Simulation summary

DFT-HSE06 run on monoclinic Fr2GeAs2 (C2/c), neutral Ge_As, 30-atom cell finished: computed widest gap near the Fermi level = 0.926 eV, computed gap between filled and empty levels = 0.926 eV, net spin moment of the cell = 1 μB, largest spin moment on one atom = 0.285 μB
DFT-PBEsol run on trigonal Mg3Zn3S4Se2 (P3m1) finished: computed widest gap near the Fermi level = 1.922 eV, computed gap between filled and empty levels = 1.922 eV
DFT-HSE06 run on tetragonal Sr5Bi2O2 (P4/mmm), F_O, 1 in 8 (remark: doubtful) finished: computed widest gap near the Fermi level = 1.204 eV
DFT-HSE06 run on wurtzite-derived magnesium germanium nitride finished: computed widest gap near the Fermi level = 4.178 eV, computed gap between filled and empty levels = 4.178 eV; vs experiment: MgGeN2 (Pna21): band gap 4.28 eV (film, optical transmittance)
DFT-HSE06 run on cubic cuprous oxide (Pn-3m), Ge_Cu, 3.12% Ge finished: computed widest gap near the Fermi level = 1.290 eV, computed gap between filled and empty levels = 0.000 eV; vs experiment: undoped Cu2O (Pn-3m): band gap 2.17 eV (0 K)
B3LYP run on orthorhombic Cs4Cu2SbBi (Amm2) finished: computed widest gap near the Fermi level = 1.997 eV, computed gap between filled and empty levels = 1.997 eV
DFT-HSE06 run on tetragonal Tl4PbTe3 (I4/mcm), Sb_Te (10-fold site), 16.7% Sb finished: computed widest gap near the Fermi level = 0.450 eV, computed gap between filled and empty levels = 0.000 eV; vs experiment: undoped Tl4PbTe3 (tetragonal, I4/mcm): band gap 0.19 eV (single crystal, ellipsometry / UV-vis diffuse reflectance)
DD-RSH-CAM run on chalcopyrite cadmium germanium phosphide, Br_P, 1 in 16 finished: computed widest gap near the Fermi level = 0.902 eV, computed gap between filled and empty levels = 0.902 eV; vs experiment: undoped CdGeP2 (I-42d): band gap 1.8 eV
DFT-r2SCAN run on HfSiC2 (P63mc), Al substituting for Si (site 1 of 2), 25% Al finished: computed widest gap near the Fermi level = 0.635 eV, computed gap between filled and empty levels = 0.000 eV
DFT-HSE06 run on tetragonal yttrium orthovanadate (I41/amd), Sc_V, 1 in 6 finished: computed widest gap near the Fermi level = 3.037 eV, computed gap between filled and empty levels = 0.000 eV, net spin moment of the cell = 2 μB, largest spin moment on one atom = 0.428 μB; vs experiment: undoped YVO4 (I41/amd): band gap 3.7 eV (host lattice of activated phosphor)
DD-RSH-CAM run on SrGeV2O8 (P-3) finished: computed widest gap near the Fermi level = 6.653 eV, computed gap between filled and empty levels = 6.653 eV
DSH run on Pb3Hf2TiO9 (P3m1), neutral Ti-on-Pb antisite (site 1 of 3), 30-atom cell finished: computed widest gap near the Fermi level = 2.095 eV, computed gap between filled and empty levels = 0.000 eV, net spin moment of the cell = 2 μB, largest spin moment on one atom = 1.530 μB
DFT-HSE06 run on rhombohedral Cd7S4Se3 (R3), Zn_Cd (site 3 of 3), 1 in 14 finished: computed widest gap near the Fermi level = 1.067 eV, computed gap between filled and empty levels = 1.067 eV
DFT-HSE06 run on SrNb2O6 (C2/m), N substituting for O (site 1 of 3), 1 in 18 (remark: doubtful) finished: computed widest gap near the Fermi level = 2.158 eV; vs experiment: undoped SrNb2O6 (P21/c): band gap 4.18 eV (powder, UV-vis diffuse reflectance absorption edge)
r²SCAN+D3(BJ) run on Hg2Zn4S3Se3 (P3m1), Bi substituting for Hg (site 2 of 2), 1 in 8 finished: computed widest gap near the Fermi level = 0.938 eV, computed gap between filled and empty levels = 0.000 eV
DFT-HSE06 run on SrAl4O7 (C2/c), Nb substituting for Sr, 1 in 4 finished: computed widest gap near the Fermi level = 3.285 eV, computed gap between filled and empty levels = 2.127 eV, net spin moment of the cell = 3 μB, largest spin moment on one atom = 1.796 μB; vs experiment: SrAl4O7 (C2/c): optical gap 5.11 eV (powder, doped with 15% Dy3+, combustion synthesis, UV absorption)
DD-r²SCANH run on trigonal SrMg2F6 (P-31m) finished: computed widest gap near the Fermi level = 13.15 eV, computed gap between filled and empty levels = 13.15 eV
DFT-HSE06 run on HgO (P3221), Ni substituting for Hg, 1 in 12 finished: computed widest gap near the Fermi level = 1.762 eV, computed gap between filled and empty levels = 1.762 eV, net spin moment of the cell = 2 μB, largest spin moment on one atom = 1.701 μB; vs experiment: undoped HgO (Pnma): band gap 2.2 eV (at an unstated temperature)
DFT-PBEsol run on cubic calcium pyrotantalate (Fd-3m), Bi_Ca, 1 in 8 finished: computed widest gap near the Fermi level = 2.373 eV, computed gap between filled and empty levels = 0.000 eV
DD-PBE0 run on monoclinic InGa3Al2N6 (P2), neutral v_Ga (site 2 of 2), 24-atom cell (remark: doubtful: the run may have ended in a false, metastable or unconverged electronic or spin state) finished: computed widest gap near the Fermi level = 1.025 eV, net spin moment of the cell = 1.001 μB, largest spin moment on one atom = 0.539 μB
DFT-HSE06 run on wurtzite-derived Zn2PN3, Hg_Zn, 6.25% Hg finished: computed widest gap near the Fermi level = 3.688 eV, computed gap between filled and empty levels = 3.688 eV; vs experiment: Zn2PN3 (Cmc21): optical gap 3.7 eV (at an unstated temperature, by diffuse reflectance spectroscopy, on a powder)
DFT-HSE06 run on monoclinic GeBi4S7 (Cm), neutral S_i, 36-atom cell finished: computed widest gap near the Fermi level = 1.243 eV, computed gap between filled and empty levels = 1.243 eV
HISS run on KRhTe2 (P-3m1), Ir substituting for Rh, 1 in 9 finished: computed widest gap near the Fermi level = 1.234 eV, computed gap between filled and empty levels = 1.234 eV
DFT-HSE06 run on tetragonal silver indium selenide, Ir_Ag, 1 in 8 (remark: doubtful: the moment doesn't fit the electron count, so bands are partly filled on this k-mesh) finished: computed widest gap near the Fermi level = 0.275 eV, computed gap between filled and empty levels = 0.000 eV, net spin moment of the cell = 2.25 μB, largest spin moment on one atom = 1.396 μB; vs experiment: undoped AgInSe2 (I-42d): band gap 1.2 eV (powder, optical band gap)